First-principles data

When CaLaPdZn2 (Imm2) is calculated with PBEsol (remark: without LO-TO splitting), the highest-frequency Γ mode without LO–TO splitting is 232 cm⁻¹. When Heusler Co2MnGa (Fm-3m) (ε_biax = -2% in the (111) plane) is calculated with PET-OMat-S (machine-learned potential) (remark: without LO-TO splitting), the highest-frequency Γ mode without LO–TO splitting is 287 cm⁻¹. Experimentally, Co2MnGa (Fm-3m) has a highest zone-centre phonon of 260 cm⁻¹ (film, room-temperature infrared reflectance and transmittance). When NaGaSe2 (I-42d) is calculated with PET-MAD-S 1.6 (machine-learned potential) (remark: without LO-TO splitting), the highest-frequency Γ mode without LO–TO splitting is 251 cm⁻¹. When ordered CsCuClI0.5Br0.5 (Amm2) (under uniaxial strain of +3% in the [001] direction) is calculated with r2SCAN (remark: without LO-TO splitting), the highest-frequency Γ mode without LO–TO splitting is 241 cm⁻¹. When VTa4MoC6 (P-3m1) is calculated with PET-OMAD-S (machine-learned potential) (remark: without LO-TO splitting), the highest-frequency Γ mode without LO–TO splitting is 700 cm⁻¹. When BiCrO3 (R3c) is calculated with r2SCAN (remark: without LO-TO splitting), the highest-frequency Γ mode without LO–TO splitting is 697 cm⁻¹. We ran r2SCAN on A15 Mo3Sn (Pm-3n) ((001) in-plane biaxial strain of -3%, no out-of-plane cell relaxation) (remark: without LO-TO splitting) and found that its highest-frequency Γ mode without LO–TO splitting is 282 cm⁻¹. When BaInAlGe2 (P3m1) is calculated with PBEsol (remark: without LO-TO splitting), the highest-frequency Γ mode without LO–TO splitting is 252 cm⁻¹.